Q: What does GGA-PBEsol give for orthorhombic MnFe$_{3}$Ni$_{3}$Co (No. 25) (at 9 GPa)?
A: The maximum first-shell Co–neighbour separation r$_{max}$ is 2.797 angstrom and the volumetric strain is -4.592 %.

Q: What does RPBE give for monoclinic AlNbO$_{4}$ (+1% uniaxial strain along [100], other dimensions held) (remark: doubtful)?
A: The directionally averaged hole effective mass (harmonic mean) is 3.211 mₑ.

Q: What does vdW-DF-cx give for h-BN (No. 194) (+2% uniaxial strain along [1-100])?
A: The ΔE vs. the undeformed cell is 8.963 meV atom⁻¹ and the uniaxial normal stress (compression negative) is 16.30 GPa.

Task: estimate the HSE06@PBE result for cubic Pb$_{2}$AlBiO$_{6}$ (No. 225) (at 4 GPa).
Answer: calculated band gap E$_{g}$ 1.9 eV

Task: estimate the WC result for hcp Co (P63/mmc).
Answer: average electron speed at the Fermi level 3.825 10⁵ m/s and largest local spin magnetic moment μ$_{spin}$ 1.599 μ_B
Experiment gives it an ordered moment of 1.72 μB (for Co, 0 K, neutron diffraction).

Task: estimate the rev-vdW-DF2 result for monoclinic ZnSn$_{2}$GeO$_{4}$ (No. 8).
Answer: E$_{f}$ -1.2 eV atom⁻¹

Q: What does LDA give for monoclinic La$_{2}$YCu$_{3}$O$_{6}$ (No. 12) (remark: doubtful)?
A: The electron effective mass m* is 0.73 mₑ.

Task: estimate the GGA-PBE result for rhombohedral TlPb (No. 166).
Answer: average volume per atom 32 Å3/atom

Task: estimate the vdW-DF-cx result for InGaBiCl (P63mc).
Answer: E$_{f}$ -0.3 eV atom⁻¹

Task: estimate the WC result for L12 Pd$_{3}$Fe.
Answer: average volume per atom 14 Å3/atom

Q: What does PBE+D3(BJ) give for trigonal ordered WS$_{0.5}$Se$_{1.5}$ (No. 164) (P-3m1 order with 5% unlike pairs)?
A: The calculated band gap E$_{g}$ is 0.6 eV.

Task: estimate the r²SCAN result for hexagonal BaZrTe$_{3}$ (No. 194) (remark: doubtful: it includes the strain energy of another functional's geometry).
Answer: E$_{f}$ -1.4 eV atom⁻¹

Task: estimate the SevenNet-0 (machine-learned potential) result for orthorhombic Nb$_{2}$O$_{5}$ (No. 55).
Answer: average volume per atom 19 Å3/atom
When Nb2O5 (C2/c) is measured, the volume is 11.91 Å³/atom (diffraction).

Q: What does GGA-PBE give for TiV2Co6Ni3 (R-3m)?
A: The largest local spin magnetic moment μ$_{spin}$ is 0.730 μ_B.

Task: estimate the GGA-PBEsol result for Ir2PtPdSi4 (Pm) (-3.6% biaxial strain in the (001) plane).
Answer: average volume per atom 14 Å3/atom

Q: What does GGA-PBEsol give for beta-HgS (on the lattice of CdS) (remark: doubtful)?
A: The bulk modulus B$_{0}$ is 68 GPa.
As measured, HgS (P3221) has a bulk modulus of 19.4 GPa (powder, high-pressure X-ray diffraction to 20 GPa).